Computed values

PET-OMat-S (machine-learned potential) predicts that Zr$_4$Cu$_4$Si$_3$GeAs$_4$ (space group I$\bar{4}$2m) has a B$_0$ of 124 GPa. HSE06 hybrid DFT gives BaAl$_2$Sn$_2$ (space group P4/nmm) (remark: doubtful) a density of electronic states g(E) within roughly 0.2 eV on either side of the Fermi level of 0.337 states/eV per atom. HSE06 hybrid DFT predicts that MgAg$_3$Ga$_3$(10$\bar{1}$1) surface (space group R$\bar{3}$m) (film 12.6 angstroms in thickness) has a calculated VBM–CBM gap of 0.00 eV. HSEsol gives tI32-BaGe$_3$ a calculated VBM–CBM gap of 0.00 eV. As measured, BaGe3 (I4/mmm) has a band gap of 0 eV (a metal, no gap). HSE06 hybrid DFT gives a neutral missing Pd atom in RuPt$_6$Pd (space group P4/mmm) (32 atoms/cell) a density of electronic states g(E) within roughly 0.4 eV on either side of the Fermi level of 0.970 states/eV per atom. HSE06 hybrid DFT predicts that BaCuAs(001) surface (space group P2$_1$3) (film 13.2 angstroms in thickness) has an ionization energy of 3.17 eV. MVS gives GaAlSb$_2$ (space group Pca2$_1$) a calculated lowest direct band-gap energy E$_{dir}$ of 0.539 eV. PET-OMat-S (machine-learned potential) gives TaNb$_2$Al$_9$ (space group C2/m) a B$_0$ of 125 GPa. r2SCAN meta-GGA gives a neutral N vacancy (site 6 of 6) in In2AlN3 (space group Cm) (36-atom cell) an average displacement of first-nearest-neighbor atoms away from the defect site of 0.085 Å and a largest displacement magnitude among host-lattice atoms of 0.347 Å. HSE06 hybrid DFT predicts that ZnCd$_4$S$_5$ (space group I$\bar{4}$) has a crystal density of 4.617 g/cm³, an average nearest-neighbour interatomic distance of 2.452 Å, a lattice constant a of 9.159 Å, a c lattice constant of 5.791 Å and a mean separation ⟨d⟩ between sulfur and its 4 closest neighbors of 2.510 Å. PBEsol+D3(BJ) gives Ge substituting for P (next to 3 Ga and 1 In) in InGa$_2$P$_3$ (space group P2) (1 in every 12 substituted) a calculated widest band gap in the vicinity of the Fermi level of 0.614 eV and a calculated electronic gap between occupied and empty levels of 0.000 eV. HSE06 hybrid DFT predicts that BaCu$_2$P$_2$(100) surface (space group P4/nmm) (film 6.3 angstroms in thickness) (remark: doubtful: it includes the strain energy of another functional's geometry) has a surface formation energy of 0.73 J/m2. DFT (PBEsol) predicts that Hf$_5$Fe$_4$Al (space group P4/mmm) has a density of electronic states g(E) within roughly 0.4 eV on either side of the Fermi level of 0.627 states/eV per atom, a spin polarization near the Fermi level of 27.11 % and a largest single-site spin moment (m$_{max}$) of 0.640 μB. r2SCAN meta-GGA gives the (110) surface of TiAu2Al (space group P4/mmm) (6.5 Å film) a largest single-site spin moment (m$_{max}$) of 1.083 μB. M06-2X gives Ta substituting for Mg in rock-salt MgSe (space group Fm-3m) (1 in 27) a total magnetization of the cell of 3 μB and a largest single-site spin moment (m$_{max}$) of 1.957 μB. r²SCAN+D3(BJ) gives Ga2Te2S3 (space group C2/m) (remark: doubtful) a reciprocal of the direction-averaged inverse hole effective mass of 0.227 mₑ and a ν$_{VRH}$ of 0.242. DFT (PBEsol) predicts that wurtz-stannite Ag$_2$ZnSiS$_4$ has a heat of formation of -0.51 eV per atom. r2SCAN meta-GGA gives CdHg$_2$SeTe$_2$(100) surface (space group Cmc2$_1$) (film 13.5 angstroms in thickness) a calculated lowest direct band-gap energy E$_{dir}$ of 1.031 eV. DFT-LDA predicts that Co substituting for Al (11-fold site) in IrAl$_3$ (space group P6$_3$/mmc) (dopant: Co, 4.17%) has a density of electronic states g(E) within roughly 0.4 eV on either side of the Fermi level of 0.219 states/eV per atom. PET-OMat-S+D3(BJ) (machine-learned potential) predicts that Ga5AlP5Sb (space group Pmm2) has a heat of formation of -0.33 eV per atom. HSE06 hybrid DFT gives Mn$_3$Co$_2$ (space group C2/c) a calculated VBM–CBM gap of 0.00 eV. DFT (PBEsol) predicts that a neutral missing As atom (next to 6 Hf) in Hf$_3$VC$_2$As$_2$ (space group P3m1) (32-atom host supercell, chemical potentials taken from the elemental phases) has a defect formation enthalpy ΔH$_f$ of 2.51 eV. DFT-LDA gives Hf$_2$TaIr (space group P4/mmm) (remark: doubtful: it includes the strain energy of another functional's geometry) a heat of formation of -0.46 eV per atom. HSE12s predicts that the (110) surface of ZrNiCuAl (space group F-43m) (4.3 Å film) has a calculated VBM–CBM gap of 0.32 eV.